DFT results

Within HSE06, In(Al) in 413 MAX phase Ti4AlN3 (25% In) is found to have a calculated occupied-unoccupied gap of 0.000 eV.
cubic YbB6(110) surface (space group Pm-3m, No. 221) (8.7 Å film) was studied in PBEsol, where its surface energy σ equals 3.26 J/m^2.
Zr substituting for Sn in NiAs-type PtSn (space group P63/mmc) (1 in 16) was studied in HSE06, where its energy of substitution equals -0.81 eV.
Within r2SCAN+D3(BJ)-ATM, trigonal SrRh2O6(11-20) surface (space group P-31m, No. 162) (10.4 Å film) is found to have a maximum local spin moment of 0.702 μB.
A nanosheet of rhombohedral SiSbTe3 (space group R-3, No. 148) (1 layer) was studied in rVV10, where its energy of cleavage equals 0.37 J/m^2.
tetragonal PdTl2BrCl5 (space group I4mm, No. 107) was studied in PBEsol, where its shear sound speed (polycrystalline) equals 1.274 km/s and its θD from the mean sound velocity equals 144.0 K.
V(Cl)[0] (site 4 of 6) in triclinic MoNCl3 (space group P-1, No. 2) (40-atom cell, from the pure elements) was studied in r²SCAN (remark: doubtful: it includes the strain energy of another functional's geometry), where its formation enthalpy equals 1.70 eV.
Within r²SCAN, tetragonal VPdAu (space group I4mm, No. 107) (remark: without LO-TO splitting) is found to have a highest optical phonon frequency at Γ of 265 cm⁻¹.
hexagonal NbIrIn(10-10) surface (space group P-62m, No. 189) (6.7 Å film) was studied in LDA (remark: doubtful: it includes the strain energy of another functional's geometry), where its surface energy σ equals 2.55 J/m^2.
A neutral N vacancy (site 5 of 5) in Sc7InN8 (space group Pmmm) (32-atom cell, from the pure elements) was studied in MACE-MPA-0 (machine-learned potential), where its formation enthalpy equals 2.11 eV.
monoclinic Cs2BaCd2S4 (space group C2/m, No. 12) was studied in r²SCAN, where its mean Cd–neighbor distance (4 nearest neighbors) equals 2.603 Å.
Within HSE06, Sn(As) (site 1 of 6) in orthorhombic In5Ga3As8 (space group Pmm2, No. 25) (1 in 16) is found to have a calculated occupied-unoccupied gap of 0.000 eV.
The (110) surface of Ti3RhZn2 (space group P4mm) (4.4 Å film) was studied in r²SCAN, where its electronic density of states near the Fermi level (within about 0.2 eV) equals 1.113 states/eV per atom.
In the lab, CeO2 (Fm-3m) shows an ionisation energy of 7.6 eV (film, (100) face, photoelectron spectroscopy). fluorite CeO2(311) surface (9.8 Å film) was studied in PBEsol, where its ionization energy equals 5.30 eV.
orthorhombic YAlO3 (space group Pnma, No. 62) was studied in evGW0@r2SCAN, where its calculated largest spacing between adjacent energy levels near the Fermi level equals 8.288 eV and its calculated occupied-unoccupied gap equals 8.288 eV.
Al(Si) in hexagonal Nb2Cr3Si (space group P63/mmc, No. 194) (1 in 6) was studied in PBEsol, where its electronic density of states near the Fermi level (within about 0.4 eV) equals 0.615 states/eV per atom.
tetragonal Co4Pt5 (space group I4/mmm, No. 139) was studied in PBEsol, where its electronic density of states near the Fermi level (within about 0.4 eV) equals 1.083 states/eV per atom, its near-EF spin polarization equals -40.50 % and its maximum local spin moment equals 1.922 μB.
Within rev-vdW-DF2, Ag(Zn)[0] (14-fold site) in tetragonal AgCu2Zn3 (space group P4/mmm, No. 123) (24-atom cell, from the pure elements) (remark: doubtful: it includes the strain energy of another functional's geometry) is found to have a formation enthalpy of 0.52 eV.
Within r²SCAN, triclinic Li2Sc2Ti3RuO12 (space group P1, No. 1) is found to have a mean Ru–neighbor distance (6 nearest neighbors) of 1.989 Å.
tetragonal Ti2VO6 (space group P42/mnm, No. 136) was studied in optB88-vdW+U, where its maximum local spin moment equals 0.980 μB.
The (11-20) surface of InAl3N2P2 (space group P3m1) (8.8 Å film) was studied in HSEsol, where its ionization energy equals 5.08 eV.
As(Si) in monoclinic Mg2YSi2 (space group P2/m, No. 10) (1 in 12) was studied in mBEEF (remark: doubtful: it includes the strain energy of another functional's geometry), where its energy of substitution equals -0.63 eV.
Within r²SCAN, monoclinic CaSn2Ge2O9 (space group C2, No. 5) is found to have a ΔH_mix relative to CaGe4O9 (C2) and CaSn4O9 (C2) of 50.31 meV per atom.
Zn(Li) in rhombohedral LiSbF6 (space group R-3, No. 148) (1 in 4) was studied in HSE06 (remark: doubtful: it includes the strain energy of another functional's geometry), where its energy of substitution equals 3.78 eV.
Within PBEsol, rhombohedral YHfP2(11-20) surface (space group R-3m, No. 166) (7.6 Å film) is found to have a surface energy σ of 1.67 J/m^2.
Within HSE12s, a (100)-oriented film of Rh4NiZn (about 13 Å thick (on the ordered crystal's own axes), with Pt for the outermost Ni) is found to have a calculated VBM–CBM gap of 0.00 eV.
rhombohedral Co2Cu3Al2(11-20) surface (space group R3m, No. 160) (3.9 Å film) was studied in PBEsol, where its surface energy σ equals 1.79 J/m^2.
Within PBEsol, B(P)[0] in tetragonal B2NP (space group P-4m2, No. 115) (64-atom cell, from the pure elements) is found to have a formation enthalpy of 0.99 eV.
Within r2SCAN+rVV10, H(i)[0] in monoclinic Na2TlAs (space group P21/m, No. 11) (32-atom cell, from the pure elements) (remark: doubtful: it includes the strain energy of another functional's geometry) is found to have a formation enthalpy of 0.68 eV.
Sn(V) in body-centered cubic V (1 in 32) was studied in r²SCAN, where its unit-cell edge length a equals 3.000 Å, its average distance from the impurity site to the 8 nearest atoms equals 2.731 Å and its relative change in mean atomic volume equals 1.698 %.
Ni2Au3CuSn6 (space group P-31m) was studied in PBEsol, where its electronic density of states near the Fermi level (within about 0.4 eV) equals 0.397 states/eV per atom, its modulus of rigidity (Hill average) equals 40.48 GPa, its VRH-averaged elastic modulus E equals 107.7 GPa, its C11 equals 145.1 GPa, its C12 equals 87.34 GPa and its C13 equals 74.81 GPa.
Within r2SCAN+rVV10, V(As)[0] in rhombohedral Cs4AsI (space group R-3m, No. 166) (24-atom cell, from the pure elements) is found to have a formation enthalpy of 2.25 eV.